DFT results

- monoclinic HgMnSSe (space group Cm): r2SCAN E<sub>form</sub> -0.6 eV/atom
- triclinic CaBeP<sub>2</sub>Te<sub>3</sub>Se<sub>3</sub> (space group P1): PET-MAD-S 1.6+D3(BJ) (machine-learned potential) (remark: without LO-TO splitting) highest phonon wavenumber at q = 0 (without LO–TO splitting) 520 cm-1
- orthorhombic RuAuNi<sub>4</sub>Si<sub>6</sub> (space group Pmm2): HISS+SOC mean atomic volume 12 Å³/atom
- tetragonal AgCuAl<sub>2</sub>Se<sub>4</sub> (space group I-42m): PBEsol (remark: doubtful: it relaxed to a cell whose proportions differ from the given one's by over 8%) computed VBM–CBM gap 0.6 eV
- GaCoF6 (space group R-3), +0.75% uniaxial strain along [0001]: v2-sregTM total magnetic moment per atom 0.5 μB per atom
- cubic MoPt<sub>3</sub> (space group Pm-3m), -1.5% isotropic strain within the (001) plane: r2SCAN total magnetic moment per atom 0.5 μB per atom
- cubic ScHfCoNi (space group F-43m), +3.38% shear deformation between [001] and [110]: r2SCAN ⟨d<sub>NN</sub>⟩ 2.669 Å, d<sub>min</sub>(Sc–first shell) 2.668 Å, distance from scandium to the furthest atom in its first coordination sphere 2.758 Å
- orthorhombic Zr<sub>3</sub>Pd<sub>2</sub>Cu (space group Cmmm), lattice parameters set to Zr<sub>3</sub>Co<sub>2</sub>Cu values: PBEsol average DOS within approximately ±0.2 eV of the Fermi level 1.039 states/eV per atom
- A15 Nb3Pt (space group Pm-3n): r2SCAN mean atomic volume 17 Å³/atom; vs experiment: volume 16.96 Å³/atom (diffraction)
- rock-salt ScP (space group Fm-3m): r2SCAN longitudinal sound speed in the polycrystalline material 7.627 km s⁻¹, isotropic aggregate V<sub>S</sub> 4.555 km s⁻¹, Debye temperature from elastic constants 563.8 K
- rhombohedral zinc metastannate (ZnSnO<sub>3</sub>) (space group R-3c): PBE0 computed lowest direct bandgap 3.847 eV; vs experiment: ZnSnO3 (R-3): band gap 3.7 eV (powder, optical absorption)
- rhombohedral lanthanum yttrium oxide (LaYO<sub>3</sub>) (space group R-3), under 3 GPa pressure: HSE06 computed VBM–CBM gap 5.6 eV
- triclinic C<sub>10</sub>H<sub>6</sub>Cl<sub>2</sub>N<sub>2</sub>S<sub>2</sub> (space group P-1), under 4 GPa pressure: r²SCAN+D3(BJ) CBM effective mass 0.73 m_0
- FeSi-type PtAl, +0.5% uniaxial strain parallel to [110]: HSEsol average DOS within approximately ±0.2 eV of the Fermi level 0.149 states/eV per atom, E<sub>strain</sub> 0.249 meV per atom, uniaxial normal stress (compression negative) 1.157 GPa
- InAl3N3As (space group P3m1): PBEsol E<sub>form</sub> -0.6 eV/atom
- rhombohedral Ta<sub>2</sub>GaSe<sub>2</sub> (space group R-3m), -1.5% isotropic strain within the (0001) plane: r²SCAN+D3(BJ) lattice constant a 3.213 Å, lattice constant c 32.14 Å, crystal density 10.22 g cm⁻³, ⟨d<sub>NN</sub>⟩ 2.583 Å, d<sub>min</sub>(Se–first shell) 2.534 Å, distance from selenium to the furthest atom in its first coordination sphere 2.534 Å